Formula  Symmetry  System  Functional  Theoretical electronic band gap [eV]  lab value
orthorhombic LaTaO4  -  -  DFT (PBEsol)  3.35  -
MgSn2ZnO4  P4/nmm, tetragonal  at 4 GPa  r²SCAN+SOC  1.26  -
KLaTi2O6  Fm-3m  -  HSEsol  3.23  -
half-Heusler YPdSb  F-43m, cubic  -  HSE06 hybrid DFT  0.47  -
Ge2SSe  Pmn21, orthorhombic  (010) biaxial strain, ε = -0.5%  PBE0@PBE  1.85  unstrained Ge2SSe (alloy, Pnma): band gap 1.28 eV (optical absorption)
NaCuS  P4/nmm, tetragonal  -  DFT-LDA  0.45  -
zinc-blende GaN  F-43m  -  HSEsol  2.75  band gap 3.3 eV (zincblende, 0 K)
MgCdZn2S4  P3m1, trigonal  ε_biax = +1.5% in the (0001) plane, all other strains zero  HSE06+D3(BJ)  2.74  -
Sc2InGaO6  R3, rhombohedral  +3% uniaxial deformation along [1-100], cell otherwise fixed  HSE03  4.42  -
LaAgOS  P3m1, trigonal  ε_biax = +1.6% in the (0001) plane, all other strains zero  r2SCAN meta-GGA  0.42  -
anatase HfO2  I41/amd, tetragonal  at 9 GPa  GW (G₀W₀@PBEsol)  6.45  HfO2 (phase not stated) at ambient pressure: band gap 5.5 eV
Sc3AlN4  C2/m, monoclinic  -  DFT (PBEsol)  0.27  -
Ga4Al3As6Sb  I-4m2, tetragonal  -  DFT (PBEsol)  0.67  -
Ga3PO7  R3m, rhombohedral  (0001) biaxial strain, ε = +3%  HSE06@PBE  4.43  -
wurtzite ZnS  -  (0001) biaxial strain, ε = -2.4%  GW (G₀W₀@PBE)  3.42  unstrained ZnS (2H, P63mc): band gap 3.91 eV (2 K, gap at Gamma)
BaSrTi2O6  P4/mmm, tetragonal  -  DFT (PBEsol)  1.80  Ba0.5Sr0.5TiO3 (alloy, Pm-3m): optical gap 3.05 eV (film, spin-coated at 5500 rpm on Si(100), annealed 850 C, reflectance Tauc plot)
Ta2NbPO10  Pmm2  -  DFT (PBEsol)  0.61  -
chalcopyrite BeGeP2  -  -3% uniaxial strain parallel to [001]  DFT (PBEsol)  0.55  -
perovskite-type RbNbO3  Amm2  -4.5% biaxial strain in the (001) plane  GW (G₀W₀@PBE)  3.68  -
PbSrHfSnO6  Pmmm, orthorhombic  at 3 GPa  DFT (PBEsol)  3.31  -
BiSbSe3  Immm, orthorhombic  -  TPSS  0.00  -
TaGaP  P-62m, hexagonal  +1% uniaxial strain parallel to [0001]  DFT (PBEsol)  0.00  -
Na5Cl4Br  I4/mmm, tetragonal  -  PBEsol0  6.65  -
WS2  P63/mmc, hexagonal  (0001) biaxial strain, ε = +1.5%  HSE06@PBE  1.33  unstrained WS2 (2H, P63/mmc): band gap 1.3 eV (bulk)